Simulation summary

RbBiO3 (Pm-3m) was studied in PW91, where its volume equals 16.1 Å³/atom. Within PBE, YScB2N4 (Cm, monoclinic) is found to have a volume of 12.5 Å³/atom. Within r²SCAN, Sr3HfPb2O9 (Cmmm, orthorhombic) is found to have a volume of 14.7 Å³/atom. Within PBEsol, HfTa8AlC6 (P-6m2, hexagonal) is found to have a volume of 13.0 Å³/atom. In experiments on MoAl3 (Cm), the volume is 15.11 Å³/atom (diffraction). D022 MoAl3 was studied in r²SCAN, where its volume equals 14.9 Å³/atom. Mg3MnFeO5 (Cm, monoclinic) was studied in PBE+U, where its volume equals 10.2 Å³/atom. Experiment gives Sb (Pm-3m) a volume of 31.55 Å³/atom (diffraction). Within RPBE, simple cubic Sb is found to have a volume of 30.6 Å³/atom. Within PBEsol, Pb2BiTaO6 (P4/mmm) is found to have a volume of 15.0 Å³/atom. As measured, unstrained MgGeO3 (C2/c) has a volume of 10.88 Å³/atom (293 K, diffraction). MgGeO3 (C2/m, monoclinic) (+0.75% uniaxial strain along [100]) was studied in rigid-ion Morse (force field), where its volume equals 11.1 Å³/atom. Within SevenNet-l3i5 (machine-learned potential), beta-LiAl (Fd-3m, cubic) (-1.5% biaxial strain in the (001) plane) is found to have a volume of 15.8 Å³/atom. ordered Mg0.75Zn0.25O (R-3m, rhombohedral) was studied in revPBE+U+D3(BJ)-ATM, where its volume equals 9.5 Å³/atom. Within rigid-ion Morse (force field), BaAl2ZrO6 (R32) (at 1.5 GPa) is found to have a volume of 10.8 Å³/atom. Within PET-OMAD-S (machine-learned potential), Cd2PCl (R-3m, rhombohedral) is found to have a volume of 21.7 Å³/atom. TiSn (P63mc, hexagonal) was studied in WC, where its volume equals 23.8 Å³/atom. NbMo3S8 (Pmm2, orthorhombic) (+2.4% biaxial strain in the (010) plane) was studied in r²SCAN+D3(BJ), where its volume equals 18.9 Å³/atom. DyFe2Si2 (I4/mmm, tetragonal) was studied in PBEsol, where its volume equals 14.3 Å³/atom.